{"formula": "HfVO4", "sg": "C2/m", "xc": "r2SCAN+U", "phonon mean free path at 50% cumulative lattice thermal conductivity at 300 K (BTE, r2SCAN+U) [nm]": 55.6, "relative weight of four-phonon processes in the scattering of heat-conducting phonons at 300 K (r2SCAN+U Boltzmann transport) [%]": 7.9}
{"formula": "Ir₂RhNi₂", "sg": "No. 71", "xc": "r2SCAN", "shear elastic modulus [GPa]": 137, "elastic modulus (E) [GPa]": 351}
{"formula": "PbAs₂O₆", "sg": "No. 162", "xc": "HSE06", "formation energy [eV/atom]": -1.28}
{"formula": "TaO2", "sg": "Pca21", "case": "no spin", "xc": "r2SCAN", "mean atomic volume [Å^3/atom]": 10.4, "observed": "TaO2 (I41/a): volume 11.31 Å³/atom (diffraction)"}
{"formula": "Ti₅Al₄ScN₁₀(01-13) surface", "sg": "No. 156", "xc": "r2SCAN", "γ_surf [J m⁻²]": 2.00}
{"formula": "Ta2IrN", "sg": "P-6m2", "xc": "a learned potential, on a structure that the potential relaxed and DFT didn't", "V_MLIP (MLIP-relaxed geometry, not DFT-relaxed) [Å^3/atom]": 13.32, "MLIP formation energy (MLIP-relaxed structure, no DFT relaxation) [eV/atom]": -0.770, "energy relative to competing phases from a machine-learning potential, on a geometry optimized with the potential but not with DFT [meV per atom]": 184}
{"formula": "Pb2MoO4", "sg": "P-421c", "xc": "r2SCAN+U", "fully quasiharmonic direction-averaged coefficient of linear thermal expansion at 300 K (r²SCAN+U) [ppm/°C]": 6.9, "degree of cancellation of the positive thermal expansivity contribution by negative-γ phonon modes at T = 300 K (Hubbard-corrected r2SCAN) [%]": 2}
{"formula": "ReNbTe₄", "sg": "No. 51", "xc": "r2SCAN+rVV10", "density [g/cm3]": 8.35, "cohesive energy per atom [eV/atom]": 4.45}
{"formula": "HfScN₂", "sg": "No. 123", "case": "spin-orbit: if heavy", "xc": "the bands' velocities (r2SCAN, with PBEsol's spin-orbit correction)", "ħω_p (r2SCAN, incl. any SOC correction) [eV]": 6.83}
{"formula": "Zn₂Ge₅N₈(103) surface", "sg": "No. 111", "xc": "r2SCAN", "γ_surf [J m⁻²]": 2.09}
{"formula": "Al₁₈ScN₁₇", "sg": "No. 156", "xc": "r2SCAN", "calculated VBM–CBM gap [eV]": 0.00}
{"formula": "TaTiSr₂O₆", "sg": "No. 225", "xc": "r2SCAN", "square root of the Fermi-surface average of v_F² [10⁵ m/s]": 5.18}
{"formula": "PtOsZr₂Sb₂(201) surface", "sg": "No. 115", "xc": "r2SCAN", "remark": "may be polar", "γ_surf [J m⁻²]": 1.78}
{"formula": "SbNOF6", "sg": "P21", "xc": "r2SCAN+rVV10", "formation energy [eV/atom]": -1.92}
{"formula": "SF₇B", "sg": "No. 62", "case": "element: S, hole: whole", "xc": "r2SCAN", "energy of the first peak relative to the first inflection point [eV]": 0.4}
{"formula": "PbTi3O7", "sg": "R-3m", "xc": "HSE06", "calculated VBM–CBM gap [eV]": 3.24}
{"formula": "ordered In₀.₇₅Ga₀.₂₅S", "sg": "No. 6", "xc": "r2SCAN", "net magnetic moment μ [μB per atom]": 0.00}
{"formula": "Ga₂GeS", "sg": "No. 122", "xc": "r2SCANh", "high-frequency relative permittivity": 10.25, "lowest optical phonon frequency ω_opt(Γ) [cm⁻¹]": 80, "highest Γ-point phonon frequency including LO–TO splitting [cm⁻¹]": 320}
{"formula": "ZnV₃C₂", "sg": "No. 194", "xc": "r2SCAN", "K_0 [GPa]": 195}
{"formula": "AlAuZr", "sg": "No. 216", "case": "temperature: 900, bands: hse06, carriers: holes, doping: 19", "xc": "perturbation theory (r2SCAN)", "ion-clamped dielectric constant passed to AMSET": 19.6}
{"formula": "IrRuCa", "sg": "No. 74", "xc": "r2SCAN", "net magnetic moment μ [μB per atom]": 0.44}
{"formula": "ordered In₀.₇₅Ga₀.₂₅P", "sg": "No. 121", "xc": "ensemble Monte Carlo (on r2SCAN's valleys corrected by HSE06)", "transient electron drift velocity averaged over the initial 50 nm at 100 kV/cm [10⁷ cm/s]": 4.62, "electron drift velocity at 100 kV/cm [10⁷ cm/s]": 0.95}
{"formula": "Al₃Mg(102) surface", "sg": "No. 123", "xc": "r2SCAN", "γ_surf [J m⁻²]": 0.81}
{"formula": "PtFeSb₆", "sg": "No. 12", "case": "temperature: 300, grain: 50", "xc": "Boltzmann equation in PET-MAD, on a structure that the potential relaxed and DFT didn't", "coherence fraction κ_C/κ_L at 300 K (MLIP, BTE) [%]": 1.04, "Γ_4ph/Γ_total of heat-carrying modes (300 K, BTE, ML potential) [%]": 3.8, "cutoff MFP giving half of the total lattice thermal conductivity at 300 K by the BTE with a machine-learned force field [nm]": 160.4, "lattice contribution to the a-axis thermal conductivity at 300 K (MLFF + BTE) [W/m-K]": 8.13, "b-axis lattice thermal conductivity at 300 K (machine-learned interatomic potential, phonon BTE) [W/m-K]": 7.97, "MLIP-based BTE lattice thermal conductivity along c at 300 K [W/m-K]": 8.29}
{"formula": "Cu2In2SeS3", "sg": "C2", "xc": "HSE06", "mean atomic volume [Å^3/atom]": 22.3}
{"formula": "ordered Hg₀.₅Cd₀.₅Te", "sg": "No. 156", "xc": "r2SCAN", "density [g/cm3]": 6.67, "ΔE vs. competing phases [meV per atom]": 9, "cohesive energy per atom [eV/atom]": 1.89}
{"formula": "Ga₂ZnMgBaN₄", "sg": "No. 10", "xc": "LDA", "formation energy [eV/atom]": -0.76}
{"formula": "Nb3C4", "sg": "Pm-3m", "xc": "r2SCAN", "formation energy [eV/atom]": 0.11}
{"formula": "AlLa₂I₃", "sg": "No. 187", "xc": "r2SCAN", "density [g/cm3]": 4.88, "ΔE vs. competing phases [meV per atom]": 19, "cohesive energy per atom [eV/atom]": 3.93, "total density of states (TDOS) at E_F [per eV per atom]": 0.22}
{"formula": "HgAsP", "sg": "P41212", "xc": "r2SCAN", "net magnetic moment μ [μB per atom]": 0.00}
{"formula": "six-layer hexagonal RuBaO₃(0001) surface", "xc": "r2SCAN", "γ_surf [J m⁻²]": 1.26}
{"formula": "In₃ScNa₂Te₆", "sg": "No. 164", "case": "spin-orbit: if heavy", "xc": "the Boltzmann equation for a metal (r2SCAN, scaled by Ziman's formula, with PBEsol's spin-orbit correction)", "ρ_ph(77 K) from Ziman's formula (r2SCAN, with any SOC correction) [μΩ cm]": 13.84}